LDA gives Pb₃ZrTi₂O₉ (space group P4/mmm) a volume of 12.5 Å^3/atom.
PET-OMat-S (machine-learned potential) gives Sr₃Ru₂S₇ (space group C2/m) (pressure: 1 GPa) a volume of 21.6 Å^3/atom.
Measurements on unstrained FeB2 (P6/mmm) find a volume of 8.12 Å³/atom (diffraction). r2SCAN predicts that FeB2 (space group Pnma) (+1% biaxial strain in the (010) plane) has a volume of 7.2 Å^3/atom.
PET-OMat-S (machine-learned potential) gives SrYCo₄C₄ (space group F222) ((001) in-plane biaxial strain of -2%) a volume of 11.4 Å^3/atom.
In the lab, NiO (Fm-3m) shows a volume of 9.11 Å³/atom (diffraction). PBEsol gives rock salt NiO (remark: not the ground state) a volume of 8.7 Å^3/atom.
MACE-MPA-0 (machine-learned potential) gives cubic SrMoO₃ (space group Pm-3m) a volume of 13.6 Å^3/atom.
MS2 gives TiCoNi₂Al₂ (space group Amm2) a volume of 12.3 Å^3/atom.
PET-OMat-S (machine-learned potential) gives ZrNbO4 (space group R-3m) (-1.5% uniaxial strain along [11-20]) a volume of 10.9 Å^3/atom.
MACE-MPA-0 (machine-learned potential) gives Nb₂TiVO₈ (space group Pmmm) ((001) in-plane biaxial strain of +3%) a volume of 12.1 Å^3/atom.
SevenNet-0 (machine-learned potential) predicts that Li8VO6 (space group R-3) (+2% biaxial strain in the (0001) plane) has a volume of 8.7 Å^3/atom.
PBE+U gives Ba₃SrCr₄O₁₂ (space group Pmmm) a volume of 12.4 Å^3/atom.
r2SCAN+D3(BJ) gives AlB₇N₈ (space group Cm) a volume of 9.6 Å^3/atom.
PBEsol predicts that Na₅InS₄ (space group P2₁/m) ((010) in-plane biaxial strain of +0.75%) has a volume of 23.1 Å^3/atom.
PET-OMat-S (machine-learned potential) predicts that Ti₃Te₄ (space group C2/m) ((001) in-plane biaxial strain of +0.5%) has a volume of 24.6 Å^3/atom.
PBE predicts that Cd₇S₅Se₂ (space group R3m) ((0001) in-plane biaxial strain of -3%) has a volume of 26.2 Å^3/atom.
PBE+D3(BJ) predicts that Ga₄TeSe₂S (space group R3m) ((0001) in-plane biaxial strain of -1.2%) has a volume of 24.6 Å^3/atom.
In experiments on AgCl (Fm-3m), the volume is 21.33 Å³/atom (diffraction). MACE-MPA-0+D3(BJ) (machine-learned potential) predicts that rock-salt AgCl (space group Fm-3m) (started as P21/m) has a volume of 21.1 Å^3/atom.
PBE gives Li₂TaNbO₆ (space group R3) a volume of 10.8 Å^3/atom.
r2SCAN gives TiMo₃N₄ (space group P2/m) a volume of 9.9 Å^3/atom.
PBEsol gives Sn₃N₄ (space group P6₃/m) (P = 20 GPa, starting from P63) a volume of 13.1 Å^3/atom.
When SiC (R3m) at ambient pressure is measured, the volume is 10.36 Å³/atom (diffraction). EDIP (force field) predicts that SiC (space group P3m1) (pressure: 3 GPa) has a volume of 10.2 Å^3/atom.
PBEsol predicts that TaNb₅N₆ (space group P-6) has a volume of 11.2 Å^3/atom.
SevenNet-0 (machine-learned potential) gives Al₂PAs (space group P3m1) a volume of 22.1 Å^3/atom.
PBEsol predicts that Sr₂HfSnO₆ (space group P4/mmm) has a volume of 13.6 Å^3/atom.